[OFR2] MoSiN2 (space group P3m1): mean atomic volume = 10.4 Å3/atom
[HSE06+D3] GeF4 (space group I-43m), at 6 GPa: mean atomic volume = 12.5 Å3/atom [experiment: GeF4 (I-43m) at ambient pressure: volume 16.50 Å³/atom (diffraction)]
[PET-MAD-S 1.6+D3(BJ) (machine-learned potential)] AuFrS (space group Cmcm, #63) (remark: doubtful: it relaxed to a cell whose proportions differ from the given one's by over 8%): mean atomic volume = 38.4 Å3/atom
[r2SCAN+SOC] Ba2Au4ZnGaIn2 (space group C222), -1% biaxial strain in the (001) plane: mean atomic volume = 24.4 Å3/atom
[PBEsol] AuCuSc2Te4 (space group I-42m, #121): mean atomic volume = 30.7 Å3/atom
[PET-MAD-S 1.6+D3(BJ) (machine-learned potential)] MgP4Si2Zn (space group I-4, #82): mean atomic volume = 19.7 Å3/atom
[HSE06] Ge9Pb (space group R3m, #160): mean atomic volume = 24.6 Å3/atom
[SCAN+rVV10] In2N4ZnZr (space group Pm, #6): mean atomic volume = 14.6 Å3/atom
[r2SCAN+rVV10] Cu2S3Si (space group Imm2, #44), -0.75% biaxial strain in the (010) plane: mean atomic volume = 17.1 Å3/atom
[SevenNet-l3i5 (machine-learned potential)] Hf3Nb5Ru4 (space group I4/mmm): mean atomic volume = 17.8 Å3/atom
[HSE06] TiSiC2 (space group P3m1), -2% uniaxial strain along [0001]: mean atomic volume = 11.4 Å3/atom
[PET-MAD-S 1.6 (machine-learned potential)] AsClMg2 (space group P4/mmm, #123): mean atomic volume = 20.2 Å3/atom
[HSE06] tiemannite (HgSe), +1% biaxial strain in the (110) plane: mean atomic volume = 29.9 Å3/atom [experiment: unstrained HgSe (F-43m): volume 28.07 Å³/atom (diffraction)]
[PET-OMAD-S (machine-learned potential)] AgCuSiTe4Zn (space group I-4, #82): mean atomic volume = 27.7 Å3/atom
[optPBE-vdW] NbRu4TaTi2 (space group P4/mmm, #123): mean atomic volume = 15.4 Å3/atom
[LDA] CuSbSn (space group Pmn2_1, #31): mean atomic volume = 21.9 Å3/atom
[MEAM (force field)] 33R-CSi (space group R3m, #160), +3% biaxial strain in the (0001) plane: mean atomic volume = 10.9 Å3/atom [experiment: unstrained CSi (P3m1): volume 10.34 Å³/atom (diffraction)]
[vdW-DF] IrTi (space group Cmmm, #65): mean atomic volume = 15.5 Å3/atom [experiment: IrTi (P4/mmm): volume 15.21 Å³/atom (diffraction)]
[LDA] PtRh4Ti5 (space group P4/mmm): mean atomic volume = 14.4 Å3/atom
[HSE06] AlAuCd2Se4 (space group I-42m, #121): mean atomic volume = 26.6 Å3/atom
[HSE06] AlGa3P4 (space group P3m1): mean atomic volume = 20.4 Å3/atom
[PET-OMat-S (machine-learned potential)] CSi3 (space group C2/m, #12): mean atomic volume = 15.1 Å3/atom
[LAK] C15 Cr2Zr (space group Fd-3m, #227): mean atomic volume = 15.6 Å3/atom [experiment: volume 15.65 Å³/atom (diffraction)]
[BEEF-vdW] LaLiSTe (space group R-3m, #166), +1.5% biaxial strain in the (10-10) plane: mean atomic volume = 28.6 Å3/atom
[MS1] wurtzite GaP: mean atomic volume = 20.6 Å3/atom [experiment: GaP (F-43m): volume 20.24 Å³/atom (diffraction)]
[r2SCAN] Ta2NbPt (space group Fm-3m): mean atomic volume = 17.0 Å3/atom
[HSE06+D3] ordered Sr0.5Ca0.5I2 (space group P2/m, #10), +1% biaxial strain in the (100) plane: mean atomic volume = 45.2 Å3/atom
[vdW-DF-cx] BrHISc (space group R3m, #160): mean atomic volume = 21.2 Å3/atom
[OFR2] N4Sc3Ta (space group Cmmm, #65): mean atomic volume = 10.9 Å3/atom
[r2SCAN+D4] ordered In0.4Al0.6N (space group R3m, #160): mean atomic volume = 12.3 Å3/atom
[MACE-MPA-0+D3(BJ) (machine-learned potential)] S2Se4Sn2Zr (space group P3m1, #156): mean atomic volume = 24.4 Å3/atom
[r2SCAN] CuAgSn (space group P4/nmm): mean atomic volume = 19.6 Å3/atom